DFT results

cubic SrTiO3 (-0.8% equibiaxial strain in (001)) was studied in LDA, where its crystallographic density D_x equals 5.351 g cm⁻³, its mean distance to the closest neighbouring atom equals 2.079 angstrom, its shortest bond length from Sr to its first coordination sphere equals 2.709 angstrom, its longest Sr–X distance (X = first-shell neighbor) equals 2.726 angstrom and its lattice strain perpendicular to the (001) planes equals 0.475 %. Experimentally, unstrained SrTiO3 (Pm-3m) has a density of 5.12 g/cm³ (293 K).

Within GGA-PBEsol, GaScO3 (gallium scandium oxide) in P6_3/mmc, no. 194 is found to have a crystallographic density D_x of 4.669 g cm⁻³, a mean distance to the closest neighbouring atom of 2.035 angstrom, a lattice parameter a of 3.304 angstrom, a lattice constant c of 12.24 angstrom and a mean Ga-site bond distance (CN = 6) of 2.119 angstrom.

Within GGA-PBEsol, Sc6FeTe2 (scandium iron telluride) in P-62m, no. 189 is found to have a crystallographic density D_x of 5.132 g cm⁻³, a mean distance to the closest neighbouring atom of 2.791 angstrom, a lattice parameter a of 7.620 angstrom, a lattice constant c of 3.737 angstrom and a mean Fe-site bond distance (CN = 6) of 2.579 angstrom. Measurements on Sc6FeTe2 (P-62m) find a = 7.683 Å (polycrystal, 295 K, powder X-ray diffraction).

Within GGA-PBE, Mg4Sb2O9 in P-3c1, no. 165 is found to have a crystallographic density D_x of 4.800 g cm⁻³, a mean distance to the closest neighbouring atom of 2.015 angstrom, a lattice parameter a of 5.235 angstrom, a lattice constant c of 14.13 angstrom and a mean Sb-site bond distance (CN = 6) of 2.041 angstrom.

AlGaO3 (aluminum gallium oxide) in Pnma, no. 62 was studied in GGA-PBE, where its crystallographic density D_x equals 4.987 g cm⁻³, its mean distance to the closest neighbouring atom equals 1.845 angstrom, its lattice parameter a equals 4.965 angstrom, its length of lattice vector b equals 7.848 angstrom, its lattice constant c equals 4.946 angstrom and its mean Al-site bond distance (CN = 6) equals 2.121 angstrom.

AlNbO4 (aluminum niobium oxide) in P-4m2, no. 115 was studied in GGA-PBEsol, where its crystallographic density D_x equals 5.219 g cm⁻³, its mean distance to the closest neighbouring atom equals 1.902 angstrom, its lattice parameter a equals 3.379 angstrom, its lattice constant c equals 5.126 angstrom and its mean Al-site bond distance (CN = 4) equals 1.903 angstrom.

Within r²SCAN, ZnCdSc4O8 (zinc cadmium scandium oxide) in F-43m, no. 216 is found to have a crystallographic density D_x of 4.582 g cm⁻³, a mean distance to the closest neighbouring atom of 2.087 angstrom, a lattice parameter a of 8.896 angstrom and a mean Sc-site bond distance (CN = 6) of 2.122 angstrom.

Within GGA-PBEsol, KF in Fm-3m is found to have a crystallographic density D_x of 2.583 g cm⁻³, a mean distance to the closest neighbouring atom of 2.653 angstrom, a lattice parameter a of 5.306 angstrom and a mean K-site bond distance (CN = 6) of 2.653 angstrom. Experimentally, it has a density of 2.53 g/cm³ (halite type, X-ray density) and a = 5.344 Å (NaCl structure, 298 K).

Within PBE+D3(BJ), Zn2Ga2S5 in P-3m1 is found to have a crystallographic density D_x of 4.572 g cm⁻³, a mean distance to the closest neighbouring atom of 2.434 angstrom, a lattice parameter a of 3.542 angstrom, a lattice constant c of 14.39 angstrom and an average distance from the S site to its first coordination shell of 2.505 angstrom.

MnGe3Se3Te in P4/mmm, no. 123 was studied in GGA-PBEsol (remark: not the ground state), where its crystallographic density D_x equals 6.038 g cm⁻³, its mean distance to the closest neighbouring atom equals 2.782 angstrom, its lattice parameter a equals 5.613 angstrom, its lattice constant c equals 5.564 angstrom and its mean Mn-site bond distance (CN = 6) equals 2.798 angstrom.

HfSe2 (hafnium selenide) in P6_3/mmc, no. 194 was studied in PBE+D3(BJ), where its crystallographic density D_x equals 7.706 g cm⁻³, its mean distance to the closest neighbouring atom equals 2.685 angstrom, its lattice parameter a equals 3.632 angstrom, its lattice constant c equals 12.70 angstrom and its closest interatomic contact involving hafnium equals 2.685 angstrom. In experiments on HfSe2 (P-3m1), the density is 7.46 g/cm³.

Mg2Cd2Zn3Se7 (magnesium cadmium zinc selenide) in R3m, no. 160 was studied in GGA-PBE, where its crystallographic density D_x equals 4.609 g cm⁻³, its mean distance to the closest neighbouring atom equals 2.538 angstrom, its lattice parameter a equals 4.198 angstrom, its lattice constant c equals 72.40 angstrom and its mean Se-site bond distance (CN = 4) equals 2.577 angstrom.

RbK5I6 in C2/m was studied in GGA-PBEsol, where its crystallographic density D_x equals 3.300 g cm⁻³, its mean distance to the closest neighbouring atom equals 3.486 angstrom, its lattice parameter a equals 8.629 angstrom, its length of lattice vector b equals 14.95 angstrom, its lattice constant c equals 8.628 angstrom and its interaxial angle β in the conventional cell equals 109.5 °.

WTi2VS8 (tungsten titanium vanadium sulfide) in Cmm2, no. 35 was studied in r²SCAN, where its crystallographic density D_x equals 4.321 g cm⁻³, its mean distance to the closest neighbouring atom equals 2.333 angstrom, its lattice parameter a equals 8.195 angstrom, its length of lattice vector b equals 8.274 angstrom, its lattice constant c equals 6.654 angstrom and its mean S-site bond distance (CN = 3) equals 2.386 angstrom.

Within GGA-PBE, SnGeSi6 in Cm, no. 8 (Cm atomic arrangement with 50% mixed pairs) is found to have a crystallographic density D_x of 3.311 g cm⁻³, a mean distance to the closest neighbouring atom of 2.413 angstrom, a lattice parameter a of 13.87 angstrom, a length of lattice vector b of 7.990 angstrom, a lattice constant c of 9.770 angstrom and an interaxial angle β in the conventional cell of 90.16 °.

ZrNF in P4/nmm, no. 129 was studied in GGA-PBEsol, where its crystallographic density D_x equals 5.794 g cm⁻³ and its mean distance to the closest neighbouring atom equals 2.216 angstrom.

CaHfO2F2 in R3m, no. 160 was studied in GGA-PBE, where its crystallographic density D_x equals 6.361 g cm⁻³, its mean distance to the closest neighbouring atom equals 2.170 angstrom, its lattice parameter a equals 3.721 angstrom, its lattice constant c equals 18.84 angstrom and its mean Ca-site bond distance (CN = 8) equals 2.426 angstrom.

Pd in Fm-3m was studied in LDA, where its crystallographic density D_x equals 12.48 g cm⁻³, its mean distance to the closest neighbouring atom equals 2.715 angstrom, its lattice parameter a equals 3.840 angstrom and its mean Pd-site bond distance (CN = 12) equals 2.715 angstrom. As measured, Pd (Fm-3m) has a density of 12.02 g/cm³ (at STP) and a = 3.89 Å (fcc, 298 K).

Within LDA, A15 Mo3Al in Pm-3n, no. 223 is found to have a crystallographic density D_x of 8.901 g cm⁻³, a mean distance to the closest neighbouring atom of 2.521 angstrom, a lattice parameter a of 4.897 angstrom and a mean Al-site bond distance (CN = 12) of 2.738 angstrom. As measured, it has a density of 8.2 g/cm³ and a = 4.96 Å (cP8).

ZrPd6Ge3Si3 in P-6m2, no. 187 was studied in GGA-PBEsol, where its crystallographic density D_x equals 8.519 g cm⁻³, its mean distance to the closest neighbouring atom equals 2.510 angstrom, its lattice parameter a equals 5.410 angstrom, its lattice constant c equals 7.935 angstrom and its mean Pd-site bond distance (CN = 10) equals 2.651 angstrom.

Within GGA-PBEsol, La2CoO4 (lanthanum cobalt oxide) in Cmce, no. 64 (relaxed from Cmc2_1) is found to have a crystallographic density D_x of 7.358 g cm⁻³, a mean distance to the closest neighbouring atom of 2.130 angstrom, a lattice parameter a of 5.299 angstrom, a length of lattice vector b of 12.66 angstrom, a lattice constant c of 5.393 angstrom and a closest interatomic contact involving cobalt of 1.895 angstrom. As measured, it has a = 5.488, b = 12.548, c = 5.49 Å (diffraction, on the paper's own axes).

HfTiO4 (hafnium titanium oxide) in P-4m2, no. 115 was studied in GGA-PBE, where its crystallographic density D_x equals 7.470 g cm⁻³, its mean distance to the closest neighbouring atom equals 1.988 angstrom, its lattice parameter a equals 3.507 angstrom, its lattice constant c equals 5.248 angstrom and its mean Ti-site bond distance (CN = 4) equals 1.962 angstrom. When HfTiO4 (Pbcn) is measured, the density is 7.21 g/cm³.

Within GGA-PBE, Al4AsPSe3 in P-6m2, no. 187 is found to have a crystallographic density D_x of 3.752 g cm⁻³, a mean distance to the closest neighbouring atom of 2.519 angstrom, a lattice parameter a of 7.875 angstrom, a lattice constant c of 3.714 angstrom and a mean Se-site bond distance (CN = 4) of 2.535 angstrom.

NiO (nickel oxide) in Fm-3m, no. 225 was studied in r²SCAN (remark: not the ground state), where its crystallographic density D_x equals 6.749 g cm⁻³, its mean distance to the closest neighbouring atom equals 2.095 angstrom, its lattice parameter a equals 4.189 angstrom and its mean Ni-site bond distance (CN = 6) equals 2.095 angstrom. As measured, it has a density of 6.7 g/cm³ (bunsenite) and a = 4.17 Å (rock-salt, paramagnetic phase, approximate).

TiSSe in C2/m, no. 12 was studied in PBE+D3(BJ), where its crystallographic density D_x equals 4.537 g cm⁻³, its mean distance to the closest neighbouring atom equals 2.452 angstrom, its lattice parameter a equals 12.86 angstrom, its length of lattice vector b equals 3.411 angstrom, its lattice constant c equals 5.919 angstrom and its interaxial angle β in the conventional cell equals 116.4 °.

Within GGA-PBEsol, spinel MgGa2O4 in Fd-3m, no. 227 is found to have a crystallographic density D_x of 5.168 g cm⁻³, a mean distance to the closest neighbouring atom of 1.981 angstrom, a lattice parameter a of 8.365 angstrom and a mean Mg-site bond distance (CN = 4) of 1.972 angstrom. As measured, MgGa2O4 (Fd-3m) has a density of 5.298 g/cm³ (spinel, X-ray density) and a = 8.3 Å (H1_1 (spinel type), diffraction).

PbGeSi in P3m1, no. 156 was studied in GGA-PBEsol, where its crystallographic density D_x equals 6.303 g cm⁻³, its mean distance to the closest neighbouring atom equals 2.516 angstrom, its lattice parameter a equals 4.213 angstrom, its lattice constant c equals 21.11 angstrom and its mean Pb-site bond distance (CN = 4) equals 2.694 angstrom.

Within GGA-PBEsol, LuCuSbI in P3m1, no. 156 is found to have a crystallographic density D_x of 7.099 g cm⁻³, a mean distance to the closest neighbouring atom of 2.625 angstrom, a lattice parameter a of 4.342 angstrom, a lattice constant c of 6.979 angstrom and an average distance from the Sb site to its first coordination shell of 2.469 angstrom.

Within GGA-PBEsol, α-Ti is found to have a crystallographic density D_x of 4.753 g cm⁻³, a mean distance to the closest neighbouring atom of 2.840 angstrom, a lattice parameter a of 2.902 angstrom, a lattice constant c of 4.586 angstrom and a mean Ti-site bond distance (CN = 12) of 2.871 angstrom. In experiments on it, the density is 4.5 g/cm³ (wire) and a = 2.95, c = 4.68 Å (hcp (α), 293 K, X-ray diffraction).

Within GGA-PBE, ZrN (zirconium nitride) in P6_3/mmc, no. 194 is found to have a crystallographic density D_x of 6.968 g cm⁻³, a mean distance to the closest neighbouring atom of 2.327 angstrom, a lattice parameter a of 3.194 angstrom, a lattice constant c of 5.678 angstrom and a mean Zr-site bond distance (CN = 6) of 2.327 angstrom. In experiments on ZrN (Fm-3m), the density is 7290 kg/m³ (theoretical, fully dense).

Within GGA-PBEsol, HfTaO4 in P-4m2 is found to have a crystallographic density D_x of 11.13 g cm⁻³, a mean distance to the closest neighbouring atom of 2.060 angstrom, a lattice parameter a of 3.549 angstrom, a lattice constant c of 5.015 angstrom and a mean Ta-site bond distance (CN = 4) of 2.048 angstrom.

Cr2NCl in P3m1, no. 156 was studied in GGA-PBEsol (remark: doubtful), where its crystallographic density D_x equals 5.205 g cm⁻³, its mean distance to the closest neighbouring atom equals 1.952 angstrom, its lattice parameter a equals 3.135 angstrom, its lattice constant c equals 5.749 angstrom and its average distance from the Cr site to its first coordination shell equals 1.820 angstrom.